crystal & symmetry & system & functional & remark & result & experiment \\
\hline
triclinic Zn16Sn15TeO48 & P1, no. 1 & - & r2SCANh & - & volume 11.2 Å^3/atom & - \\
Ag3VSe4 & Pmn21 & elements: metals & r2SCAN+rVV10 & - & formation energy of the most stable exchange antisite pair 2.27 eV & - \\
triclinic NaPb14GdTe24 & P1, no. 1 & - & r2SCAN+rVV10 & the magnetic order is undecided & magnetic moment per atom 0.17 μB per atom & - \\
Hf5BN3 & P3m1 & - & r2SCAN, for its lowest face & - & surface energy γ 1.72 J/m^2; work function 3.50 eV & - \\
hexagonal VRe3C2 & P63/mmc, no. 194 & (0001) face & PBEsol & - & surface energy γ 3.60 J/m^2 & - \\
monoclinic germanium monoarsenide & C2/m, no. 12 & - & QSGW & - & calculated band gap Eg 1.36 eV & band gap 0.8 eV (monoclinic layered, single crystal, 77 K, scanning tunnelling spectroscopy) \\
tetragonal Mg4As2O & I4/mmm, no. 139 & - & r2SCAN+rVV10 & - & magnetic moment per atom 0.00 μB per atom & - \\
tetragonal AcRhSi3 & P4/nmm, no. 129 & - & r2SCAN & - & volume 18.9 Å^3/atom & - \\
Ba6MgPd2W3O18 & I4/mmm & - & r2SCAN & - & magnetic moment per atom 0.00 μB per atom & - \\
Zn8Ta7O24(NSO3) & P1 & - & r2SCANh & - & magnetic moment per atom 0.00 μB per atom & - \\
Zr4Pb2C3 & P-3m1 & - & r2SCAN+rVV10 & - & formation energy from the elements -0.78 eV atom⁻¹ & - \\
monoclinic Sr3Pb2SnTe6 & C2/m, no. 12 & H at an interstitial site & r2SCAN, against HSE06's band edges & - & donor level below the CBM 1.12 eV; acceptor ionization energy ΔEA from the valence band edge 0.78 eV; deepest defect energy level (above the VBM or below the CBM, whichever is closer) 0.78 eV; E_f(H_i⁺) at the VBM referenced to H2(g) 1.06 eV & - \\